Calculated properties

FeNbO4 in I-4m2 was studied in HSE06 hybrid DFT, where its calculated minimum vertical gap between the valence and conduction bands equals 2.83 eV. When FeNbO4 (alloy, Pbcn) is measured, the band gap is 2.08 eV (photoelectrochemical spectral response).

Ta3N5 in Cmcm was studied in HSE06 hybrid DFT, where its calculated minimum vertical gap between the valence and conduction bands equals 2.48 eV, its calculated band gap including spin-orbit coupling equals 2.28 eV and its calculated minimum vertical band gap in the presence of SOC equals 2.48 eV.

orthorhombic Ca2Sn was studied in r2SCAN meta-GGA, where its calculated minimum vertical gap between the valence and conduction bands equals 0.31 eV and its calculated band gap including spin-orbit coupling equals 0.30 eV. Experiment gives it a band gap of 0.9 eV (298 K, from conductivity slope or optical absorption edge, not stated which).

Na3Tm2ScO6 in C2/m was studied in HSE06 hybrid DFT (remark: 4f levels left out), where its calculated minimum vertical gap between the valence and conduction bands equals 6.16 eV.